Computed values

With PET-OMAD-S (machine-learned potential), we obtain for L10 ZnPt in No. 123 (at 5 GPa) (remark: without LO-TO splitting) a highest phonon wavenumber at q = 0 (without LO–TO splitting) of 216 cm-1.

Calculations on rutile-type IrO₂ with DFT (PBEsol) (remark: without LO-TO splitting) yield a highest phonon wavenumber at q = 0 (without LO–TO splitting) of 758 cm-1. In the lab, it shows a highest zone-centre phonon of 752 cm⁻¹ (rutile, Raman scattering).